Simulation summary

Calculations on the (11-20) surface of Ge2STe (R3m) (6.0 Å film) with PBE yield a calculated energy gap of 0.60 eV. With HSE03, we obtain for a sheet of InCr3O4Cl4 a calculated energy gap of 3.19 eV. In the lab, bulk AlN (wurtzite, P63mc) shows a band gap of 6.2 eV (298 K). With HSE03, we obtain for a (11-20)-oriented surface of wurtzite AlN (6.3 Å thick film) a calculated energy gap of 3.74 eV. In the lab, In3AlP4 (alloy, P63mc) shows a band gap of 2.05 eV (nanostructure, 300 K, cathodoluminescence). Calculations on In3AlP4 (I-42m) with HSE06@PBE yield a calculated energy gap of 2.00 eV. Calculations on a (010)-oriented surface of PbZnO2 (P2_1/m, no. 11) (12.9 Å thick film) with HSE06+D3(BJ) (remark: doubtful: the cells may differ in a second way, such as a distortion that only some of them made, so their differences needn't come from the stated change) yield a calculated energy gap of 2.95 eV. With HSE06@PBE, we obtain for MgZnTe2 (P3m1) a calculated energy gap of 2.14 eV. With LDA, we obtain for a (110)-oriented film of Au (ca. 9 Å thick, outermost gold exchanged for copper) a calculated energy gap of 0.00 eV. In the lab, bulk YCu (B2 (CsCl type), Pm-3m) shows a band gap of 0 eV (a metal, no gap). Calculations on a (110)-oriented surface of CsCl-type YCu (7.4 Å thick film) with r2SCAN yield a calculated energy gap of 0.00 eV. Experiment gives Cd4ZnTe5 (alloy, F-43m) a band gap of 1.57 eV (300 K, optical transmission cut-on). With HSE06@PBE, we obtain for Cd4ZnTe5 (Imm2, no. 44) a calculated energy gap of 1.32 eV. With LDA, we obtain for a two-dimensional structure of TiSTe (P3m1, no. 156) (4-layer) a calculated energy gap of 0.00 eV. In the lab, bulk YbS (Fm-3m) shows a band gap of 1.0 eV (approximate value). With r2SCAN, we obtain for a (001)-oriented surface of rock-salt YbS (Fm-3m, no. 225) (17.0 Å thick film) (remark: doubtful) a calculated energy gap of 0.00 eV. Calculations on Sn3SiO8 (P2) with PBE0@PBE yield a calculated energy gap of 4.17 eV. With WC, we obtain for a (11-20)-oriented surface of LaAuGe (P6_3mc, no. 186) (6.7 Å thick film) a calculated energy gap of 0.00 eV. Calculations on a (010)-oriented surface of HfTiGe2 (Amm2, no. 38) (7.6 Å thick film) with r2SCAN+rVV10 yield a calculated energy gap of 0.00 eV. Calculations on a two-dimensional structure of Sn4Se5S3 (Cm, no. 8) (2-layer) with PBE+D3(BJ) yield a calculated energy gap of 0.75 eV. As measured, MoSe2 (2H, P63/mmc) has a band gap of 1.09 eV (bulk). With GLLB-SC, we obtain for MoSe2 (Cm, no. 8) a calculated energy gap of 1.18 eV. With LDA, we obtain for a sheet of TiSeTe (R3m) (1 layer) (remark: doubtful: the gap is so narrow that the bands may be crossed or inverted) a calculated energy gap of 0.05 eV. Calculations on Mg3ZnO4 (Pm-3m, no. 221) with PBEsol yield a calculated energy gap of 2.22 eV. With PBE+D3(BJ), we obtain for a two-dimensional structure of AlScO3 (P3m1, no. 156) (layer count 1) a calculated energy gap of 2.20 eV. Calculations on a (100)-oriented surface of ScAlPAs (Pmn2_1, no. 31) (8.2 Å thick film) with HSEsol (remark: doubtful: the cells may differ in a second way, such as a distortion that only some of them made, so their differences needn't come from the stated change) yield a calculated energy gap of 1.26 eV. Calculations on NaAgCo2O4 (P-1) with r2SCAN yield a calculated energy gap of 1.30 eV. In the lab, bulk SiC (4H, P63mc) shows a band gap of 3.26 eV (indirect). Calculations on a (100)-oriented surface of SiC (Pmma, no. 51) (4.5 Å thick film) with r2SCAN yield a calculated energy gap of 0.00 eV. Calculations on a two-dimensional structure of In2GaTe4 (P3m1, no. 156) (2-layer) with LDA yield a calculated energy gap of 0.00 eV. Calculations on a (11-20)-oriented surface of AuCuSn2 (P312, no. 149) (3.7 Å thick film) with r2SCAN yield a calculated energy gap of 0.00 eV. With HSE06@PBE, we obtain for a two-dimensional structure of Sn6MgZnO8 a calculated energy gap of 3.55 eV. With LDA, we obtain for a (11-20)-oriented surface of GaAlN2 (P3m1, no. 156) (4.7 Å thick film) a calculated energy gap of 1.60 eV. Calculations on the (110) surface of CaCrO4 (I41/amd) (10.4 Å film) with B3LYP (remark: doubtful) yield a calculated energy gap of 3.86 eV. Calculations on beta-Ge3N4 (P6_3/m, no. 176) with PBE yield a calculated energy gap of 2.18 eV. Experiment gives bulk SiO2 (hexagonal, P3121) a band gap of 8.9 eV (direct). Calculations on a (001)-oriented surface of α-cristobalite SiO2 (7.1 Å thick film) with PBEsol yield a calculated energy gap of 3.99 eV. When Si0.5Ge0.5 (alloy, amorphous) is measured, the optical gap is 1.43 eV (film, hydrogenated a-Si,Ge:H, about 50 at.% Ge, magnetron sputtered, Tauc plot). With HSE06@PBE, we obtain for wurtzite SiGe (P6_3mc, no. 186) a calculated energy gap of 0.97 eV. With HSE06@PBE, we obtain for IrSbS (Pmn2_1, no. 31) a calculated energy gap of 1.18 eV. Experiment gives bulk HfO2 (monoclinic, P21/c) a band gap of 5.7 eV. With PBE, we obtain for a (001)-oriented surface of monoclinic HfO2 (5.3 Å thick film) a calculated energy gap of 4.29 eV.